Calculated properties

We ran PBEsol+D3(BJ) on antifluorite dilithium telluride ((001) biaxial strain, ε = -0.5%) and found that its atomic volume is 21.0 A^3/atom. Measurements on unstrained Li2Te (Fm-3m) find a volume of 22.93 Å³/atom (diffraction).
When Cs$_2$Li$_3$At$_5$ (C2/m) ((100) biaxial strain, ε = +2.4%) is calculated with DFT-HSE06, the atomic volume is 44.2 A^3/atom.